With WC, we obtain for CrFeGeSi (P2_1, #4) (biaxial ε_∥ = +1%, (100) plane) a net magnetic moment μ of 0.32 μ_B/atom.

Calculations on AgAl4Pd (P4/mmm, #123) with SCAN yield a calculated band gap of 0.00 eV.

With DFT (PBE), we obtain for Fe (I4/mmm, #139) (biaxial ε_∥ = -1%, (001) plane) a unit-cell parameter a of 2.395 Å, a c lattice constant of 3.710 Å, a volumetric mass density of 8.720 g cm⁻³, a nearest-neighbor distance averaged over all atoms of 2.395 Å, a smallest first-neighbour distance of iron of 2.395 Å and a maximum first-shell bond length around iron of 2.511 Å. When unstrained Fe (cubic) is measured, the density is 7.86 g/cm³ (293 K).

With DFT (PBEsol), we obtain for ordered Cs0.5K0.5F (P4/mmm, #123) a frequency of the lowest Γ-point optical mode (negative values denote imaginary frequencies) of -28.13 cm^-1.

Calculations on MoTi2C2Si (P-6m2) with r2SCAN meta-GGA yield a heat of formation of -0.73 eV/atom.

Calculations on As2In6PSb3 (Pm, #6) with DFT (PBEsol) yield a frequency of the lowest Γ-point optical mode (negative values denote imaginary frequencies) of 30.23 cm^-1.

Calculations on ordered Ge0.25Si0.75 (P-4m2, #115) with LAK yield a bulk modulus B of 90 GPa.

Calculations on ordered Sn0.5Si0.5O2 (C2/m, #12) with DFT (PBEsol) yield a unit-cell parameter a of 12.12 Å, a b-axis length of 5.805 Å, a c lattice constant of 8.132 Å, a volumetric mass density of 3.039 g cm⁻³, a nearest-neighbor distance averaged over all atoms of 1.696 Å and a lattice angle β of the conventional cell of 126.4 degrees.

With DFT-LDA, we obtain for AgLaO2 (P6_3/mmc, #194) (under an applied pressure of 5 GPa) a mean atomic volume of 17.9 Å³/atom.

With GFN1-xTB (tight binding), we obtain for zinc-blende InP (F-43m) (+1% uniaxial strain along [111]) a mean atomic volume of 26.8 Å³/atom. As measured, unstrained InP (F-43m) has a volume of 25.03 Å³/atom (diffraction).

Calculations on NbNi2Si4Zr (Pmmm, #47) with DFT-LDA (remark: doubtful: it includes the strain energy of another functional's geometry) yield a heat of formation of -0.31 eV/atom.

With rev-vdW-DF2, we obtain for Se4SnW (P3m1, #156) a density of electronic states g(E) within roughly 0.2 eV on either side of the Fermi level of 0.274 states/eV per atom.

Calculations on AsGaTi6 (P-6m2, #187) (ε_biax = +2% in the (0001) plane, all other strains zero) with DFT (PBEsol) yield a density of electronic states g(E) within roughly 0.2 eV on either side of the Fermi level of 0.925 states/eV per atom and an average in-plane stress (tensile positive) of 5.767 GPa.

Calculations on Al2MnTe4 (I-42m, #121) (shear strain of +5.4% between the [001] and [100] directions) with DFT (PBEsol) yield a m_e* of 0.72 mₑ.

With DFT-LDA, we obtain for delafossite AgAlO2 (R-3m, #166) an elastic modulus C33 of 550.2 GPa, an elastic modulus C44 of 21.36 GPa and an isotropic Poisson ratio (VRH) of 0.337.

With GW (G0W0@PBE), we obtain for CdI2-type HfSe2 (uniaxially strained by +0.8% along [11-20]) a calculated smallest valence-to-conduction band gap at the same k-point of 2.071 eV. As measured, unstrained HfSe2 (1T, P-3m1) has a smallest direct gap of 2.02 eV (reflectivity).

Calculations on beta-Ag2Te (biaxial ε_∥ = +0.75%, (001) plane) with r2SCAN meta-GGA yield a maximum first-shell bond length around tellurium of 3.208 Å and a strain component in the direction normal to (001) of -0.787 %.

Calculations on ordered Mg0.4Zn0.6O (R3m, #160) (biaxial ε_∥ = -2.4%, (0001) plane) with DFT (PBE) yield a unit-cell parameter a of 3.191 Å, a c lattice constant of 40.61 Å, a volumetric mass density of 4.519 g cm⁻³, a nearest-neighbor distance averaged over all atoms of 1.977 Å, a smallest first-neighbour distance of magnesium of 1.960 Å and a maximum first-shell bond length around magnesium of 1.985 Å.

Calculations on Ge3NiPt5Si (Amm2, #38) (uniaxially strained by -2% along [100]) with DFT (PBEsol) yield a maximum first-shell bond length around germanium of 2.637 Å and a ⟨ε_⊥⟩ of 0.904 %.

With r²SCAN+D4, we obtain for bcc K a mean atomic volume of 75.4 Å³/atom. In the lab, it shows a volume of 72.23 Å³/atom (78 K, diffraction).

Calculations on a two-dimensional structure of MoSe2 (uniaxial strain of +0.5% in the sheet plane, transverse to the shortest primitive vector) with DFT (PBE) yield a frequency of the lowest Γ-point optical mode (negative values denote imaginary frequencies) of 161.3 cm^-1.

Calculations on AlAsIn2N2 (P3m1, #156) with PET-OMat-S (machine-learned potential) yield a frequency of the lowest Γ-point optical mode (negative values denote imaginary frequencies) of 31.91 cm^-1.

With DFT (PBEsol), we obtain for TaNbP2 (P-6) a density of electronic states g(E) within roughly 0.4 eV on either side of the Fermi level of 0.391 states/eV per atom.

With PET-OMAD-S (machine-learned potential), we obtain for CdMg2Te6W (Fm-3m, #225) (remark: without LO-TO splitting) a highest Γ-point phonon frequency of 206 cm^-1.

With DFT (PBE), we obtain for a two-dimensional structure of P2S6Sn a conduction band minimum below the vacuum level of 4.98 eV.

With DFT (PBEsol), we obtain for AlCeGe (I4_1md, #109) a mean atomic volume of 21.6 Å³/atom.

With r2SCAN meta-GGA, we obtain for ordered Si0.375Ge0.625 (Pmm2, #25) (biaxial ε_∥ = -1.5%, (100) plane) a maximum first-shell bond length around germanium of 2.431 Å and a strain component in the direction normal to (100) of 0.690 %.

Calculations on ordered HgS0.5Se0.5 (Amm2, #38) with DFT-LDA yield a density of electronic states g(E) within roughly 0.2 eV on either side of the Fermi level of 0.342 states/eV per atom and a ⟨v_F⟩ of 5.186 10⁵ m/s.

Calculations on CdZn4Se5 (I-4m2) (-2.4% biaxial strain in the (001) plane) with DFT (PBE) yield a mean atomic volume of 24.2 Å³/atom.

Calculations on Al2C3Hf5 (C2/m, #12) (under an applied pressure of 3 GPa) with PET-OMAD-S (machine-learned potential) yield a mean atomic volume of 15.2 Å³/atom.

Calculations on ThCr2Si2-type As2BaRu2 with r2SCAN meta-GGA yield a mean atomic volume of 21.5 Å³/atom.

Calculations on ZnCd2WN4 (Pc) with DFT (PBEsol) yield a m_e* of 0.74 mₑ.